Calculated properties

Formula, Symmetry, System, Theory, Remark, Result, experimental value
cuprous sulfide (Cu₂S), R3̄m, -, PBEsol, without LO-TO splitting, highest zone-center phonon frequency 398 cm-1, -
Pb13 Si3, P3m1, -, PBEsol, -, density of states within about 0.4 eV of the Fermi level 0.413 states/eV per atom, -
B4 V3, Immm, "+2% biaxial strain in (010), no Poisson relaxation", PBEsol, -, theoretical band gap 0.00 eV, -
Bi3 In5, I4/mcm, -3% uniaxial deformation along [110], LDA, -, volume 26.9 Å³/atom, -
W2TeO9, Cmmm, +4.5% shear strain between [100] and [001], PBE, doubtful, mean electron effective mass 0.26 m_e, -
As3 C3 Mo1 Nb5, P3m1, -, PBEsol, -, density of states within about 0.4 eV of the Fermi level 0.562 states/eV per atom, -
Al1 Ga2 N3, Cmc2₁, ε_biax = -1.6% in the (001) plane, LDA, -, theoretical smallest direct gap 2.701 eV, "Al1 Ga2 N3 (alloy, P63mc): band gap 4.09 eV (film, photoluminescence peak)"
Al1 N4 Sc2 Y1, C2, ε_biax = -0.75% in the (100) plane, PBEsol, -, "energy relative to the unstrained cell 1.996 meV/atom; mean in-plane stress, positive in tension -3.593 GPa", -
ordered In₀.₅Ga₀.₅P₀.₅As₀.₅, R3m, -, GFN1-xTB (tight binding), -, volume 24.4 Å³/atom, -
Ni1 Sc1, Pm3̄m, at the lattice parameters of NiTi, r2SCAN, -, net magnetic moment 0.00 μB/atom, -
LaFePtGe2, I-4m2, -1.5% biaxial strain in the (001) plane, MACE-MPA-0 (machine-learned potential), -, "energy relative to the unstrained cell 3.094 meV/atom; mean in-plane stress, positive in tension -1.802 GPa", -
Ge5 Si1, Imm2, ε_biax = -0.75% in the (001) plane, LDA, -, "hole mass (harmonic mean over directions) 0.099 m_e; energy relative to the unstrained cell 1.169 meV/atom; mean in-plane stress, positive in tension -1.166 GPa", -